Formula	Space group	Theory	Volume [Å³/atom]	observed
CsTlO2	R-3m	r2SCAN+rVV10	18.0	-
Na₂TlBi₅	I4/mmm	r2SCAN	30.0	-
Sc2Zr3Si3	P63/mcm	PBE	19.1	-
CsPbI₃	P6₃/mmc	r2SCAN+rVV10	47.0	CsPbI3 (Pnma): volume 44.39 Å³/atom (293 K, diffraction)